With DFT-r2SCAN, we obtain for GaAl2N3 (I4/mmm, tetragonal) (remark: doubtful) a lattice thermal conductivity along the c axis at 300 K of 21.60 W/(m K).
With DFT-r2SCAN, we obtain for AgTl3P2Se2 (P-4m2, tetragonal) (remark: doubtful: two programs disagree under PBEsol) a lattice thermal conductivity along the c axis at 300 K of 1.440 W/(m K).
Calculations on Cd5SSe2Te2 (R3m, rhombohedral) with DFT-PBEsol (remark: doubtful) yield a lattice thermal conductivity along the c axis at 300 K of 3.083 W/(m K).
Calculations on HfGe2Si3N8 (R-3m, rhombohedral) with DFT-PBEsol (remark: doubtful: two programs disagree under PBEsol) yield a lattice thermal conductivity along the c axis at 300 K of 14.22 W/(m K) and a mean lattice thermal conductivity at 300 K with a single isotope of each element of 13.06 W/(m K).
Calculations on ZnGeO3 (zinc metagermanate) (R32, rhombohedral) with DFT-PBEsol (remark: doubtful) yield a lattice thermal conductivity along the c axis at 300 K of 8.580 W/(m K).
With DFT-r2SCAN, we obtain for In2Al3As4Bi (R3m, rhombohedral) (remark: doubtful: two programs disagree under PBEsol) a lattice thermal conductivity along the c axis at 300 K of 6.234 W/(m K).
With DFT-r2SCAN, we obtain for Al2CO (aluminum monoxycarbide) (R-3m, rhombohedral) (remark: doubtful) a lattice thermal conductivity along the c axis at 300 K of 14.08 W/(m K).
With DFT-r2SCAN, we obtain for Ga2AlBAs4 (R3m) (remark: doubtful) a lattice thermal conductivity along the c axis at 300 K of 17.38 W/(m K).
Calculations on In2Ga2AlSb5 (R3m) with DFT-PBEsol (remark: doubtful: two programs disagree under PBEsol) yield a lattice thermal conductivity along the c axis at 300 K of 8.062 W/(m K).
With r²SCAN+D3(BJ), we obtain for HfS2 (hafnium disulfide) (R-3m, rhombohedral) (remark: doubtful) a lattice thermal conductivity along the c axis at 300 K of 2.658 W/(m K).
Calculations on Pb2Si3Ge5 (R3m, rhombohedral) with DFT-r2SCAN (remark: doubtful; metallic, and in good metals electrons carry most of the heat; the lattice part leaves out scattering by electrons, so may be too high) yield a lattice thermal conductivity along the c axis at 300 K of 5.285 W/(m K).
With rVV10, we obtain for 2H-tungsten diselenide (+4.5% shear deformation between [11-20] and [0001]) (remark: doubtful: two programs disagree under rVV10) a lattice thermal conductivity along the c axis at 300 K of 1.927 W/(m K). When unstrained WSe2 (P63/mmc) is measured, the thermal conductivity is 2.45 W/(m K) (along c, 295 K, time-domain thermoreflectance).
With DFT-PBEsol, we obtain for Cd3Zn2S4Te (R3m, rhombohedral) (remark: doubtful) a lattice thermal conductivity along the c axis at 300 K of 4.916 W/(m K).
With DFT-r2SCAN, we obtain for Mg2CuInSe4 (I-42m, tetragonal) (remark: doubtful) a lattice thermal conductivity along the c axis at 300 K of 5.923 W/(m K).
Calculations on MgAg2SiS4 (P-42m, tetragonal) with DFT-r2SCAN (remark: doubtful) yield a lattice thermal conductivity along the c axis at 300 K of 0.844 W/(m K).
Calculations on hexagonal LiO (P63/mmc) (+1.6% biaxial strain in the (0001) plane) with DFT-r2SCAN (remark: doubtful) yield a lattice thermal conductivity along the c axis at 300 K of 4.494 W/(m K).